Task: estimate the EAM (force field) result for tetragonal Ta4Mo in No. 87.
Answer: lowest zone-center optical phonon frequency (negative if imaginary) 102.6 1/cm

Q: What does rVV10 give for 1T-NbS2?
A: The C33 is 54.18 GPa, the C44 is 14.76 GPa and the Voigt-Reuss-Hill Poisson ratio ν_VRH is 0.237.

Task: estimate the DFT-HSE06 result for WMoC in P-3m1 (remark: doubtful: it includes the strain energy of another functional's geometry).
Answer: enthalpy of formation -0.02 eV atom⁻¹

Task: estimate the vdW-DF2 result for the tetragonal SrAg2GeSi (100) surface in No. 107 (4.4 Å film) (remark: doubtful: it includes the strain energy of another functional's geometry).
Answer: γ_surf 0.74 J m-2

Task: estimate the DFT-r2SCAN result for orthorhombic Ag5Cu3 in No. 25.
Answer: enthalpy of formation 0.07 eV atom⁻¹

Q: What does r²SCAN+rVV10 give for KCr5Se8 in C2/m?
A: The maximum local spin moment is 3.067 Bohr magnetons.

Task: estimate the DFT-PBEsol result for Ru substituting for Pt (11-fold site) in Pt2Ge in P31m (1 in 18).
Answer: energy of substitution 1.07 eV

Task: estimate the MACE-MPA-0 (machine-learned potential) result for a V(Ca)⁰ center (14-fold site) in tetragonal Ca2Ir2GeSi in No. 99 (24-atom cell, from the pure elements).
Answer: formation energy 2.04 eV

Q: What does DFT-r2SCAN give for orthorhombic Ca6Ir6AlGa2 in No. 71?
A: The enthalpy of formation is -0.67 eV atom⁻¹.

Task: estimate the HISS result for a thin (110)-oriented layer of MgSc3Ir2 (about 9 Å thick (on the ordered crystal's own axes)).
Answer: calculated energy gap 0.00 eV

Task: estimate the BEEF-vdW result for Mo2Ru5Co in P4/mmm.
Answer: mean density of states in a window of roughly ±0.4 eV centred on EF 0.992 states/eV per atom

Task: estimate the DFT-PBEsol result for a Ni(Pd) center (next to 4 La and 8 Pd) in tetragonal LaPd6Bi in No. 123 (1 in 24).
Answer: mean density of states in a window of roughly ±0.4 eV centred on EF 0.382 states/eV per atom

Task: estimate the DFT-r2SCAN result for a Ta(Ti) center in orthorhombic TiNi4Cu3 in No. 69 (1 in 4).
Answer: energy of substitution 0.46 eV

Q: What does r²SCAN+D3(BJ) give for AlB2-type BaGa2 in P6/mmm?
A: The mean density of states in a window of roughly ±0.4 eV centred on EF is 0.512 states/eV per atom.

Task: estimate the DFT-PBEsol result for the rhombohedral HgGe2S2 (11-20) surface in No. 166 (5.4 Å film).
Answer: E_vac − E_VBM 5.14 eV

Q: What does HISS give for the (010) surface of InGaP2 in Cm (8.0 Å film)?
A: The E_vac − E_VBM is 6.01 eV.

Task: estimate the SevenNet-l3i5 (machine-learned potential) result for triclinic TaV2Ir3Rh3Co3 in No. 2.
Answer: isotropic shear modulus μ (Hill approximation) 100.6 GPa, polycrystalline Young's modulus (Hill) 266.0 GPa, ω_max(Γ) of the simulation cell 247.4 1/cm, alloy formation enthalpy from the Pmmm parent compounds VIrRhCo and TaIrRhCo 5.271 meV/atom, Voigt-Reuss-Hill Poisson ratio ν_VRH 0.322 and speed of sound (longitudinal, polycrystalline) 5.279 km s⁻¹

Q: What does DFT-r2SCAN give for a V(Au)⁰ center (site 3 of 3) in orthorhombic PdAu5In2 in No. 55 (32-atom cell)?
A: The average outward displacement of the defect's nearest neighbors is -0.065 Å and the displacement d_max of the most displaced host atom is 0.325 Å.

Task: estimate the TM result for monoclinic Bi12As4SbS23 in No. 8 (remark: doubtful: the moment doesn't fit the electron count, so bands are partly filled on this k-mesh).
Answer: maximum local spin moment 0.165 Bohr magnetons

Task: estimate the PET-MAD-S 1.6 (machine-learned potential) result for the hexagonal Y3RuAl3Sn2 (10-10) surface in No. 189 (12.4 Å film).
Answer: γ_surf 1.24 J m-2

Task: estimate the HISS result for the (11-20) surface of delafossite ScCuO2 in R-3m (9.6 Å film).
Answer: calculated lowest direct bandgap 4.205 eV
When bulk ScCuO2 (3-layer polytype, R-3m) is measured, the optical gap is 3.88 eV (powder, UV-vis absorption spectra).

Q: What does SG4 give for monoclinic Ba3In2As4 in No. 12 (remark: doubtful: it includes the strain energy of another functional's geometry)?
A: The enthalpy of formation is -0.79 eV atom⁻¹.

Task: estimate the DFT (LDA) result for a neutral As vacancy (site 3 of 3) in Al4PAs3 in Pmn21 (32-atom cell, from the pure elements) (remark: doubtful: it includes the strain energy of another functional's geometry).
Answer: formation energy 4.01 eV

Q: What does DFT-HSE06 give for a Nb(Hf) center in orthorhombic Cs2Ag2HfSe4 in No. 21 (1 in 4) (remark: doubtful: it includes the strain energy of another functional's geometry)?
A: The energy of substitution is 2.32 eV.

Q: What does r²SCAN+rVV10 give for a Ni(Ga) center in tetragonal Ga2Se2Te in No. 109 (1 in 16) (remark: doubtful: the moment doesn't fit the electron count, so bands are partly filled on this k-mesh)?
A: The total magnetization of the cell is 1.25 Bohr magnetons and the maximum local spin moment is 1.185 Bohr magnetons.

Task: estimate the DFT-PBEsol result for a S(Te) center in tetragonal Bi2O2Te in No. 139 (1 in 5).
Answer: mean density of states in a window of roughly ±0.4 eV centred on EF 0.064 states/eV per atom

Task: estimate the PET-OMat-S (machine-learned potential) result for tetragonal HfNi2Si2 in No. 129.
Answer: incompressibility 171 GPa

Q: What does DFT-PBEsol give for the (11-20) surface of CoCu3In6 in P3m1 (8.9 Å film) (remark: doubtful)?
A: The mean density of states in a window of roughly ±0.2 eV centred on EF is 0.402 states/eV per atom.

Q: What does HISS give for the tetragonal PdFeOTe (101) surface in No. 129 (7.0 Å film) (remark: doubtful: this k-mesh is coarse for a metal)?
A: The workfunction is 4.80 eV.

Task: estimate the r²SCAN+rVV10+SOC result for a Ga(Pt)⁰ center in rhombohedral Pt3GaO8 in No. 166 (24-atom cell, from the pure elements).
Answer: formation energy -2.33 eV

Q: What does HISS give for the rhombohedral K2Na2HgAs2 (11-20) surface in No. 166 (10.6 Å film)?
A: The electron affinity is 2.22 eV.

Task: estimate the DFT-r2SCAN result for the hexagonal HCoOCl (11-20) surface in No. 186 (8.2 Å film).
Answer: γ_surf 0.39 J m-2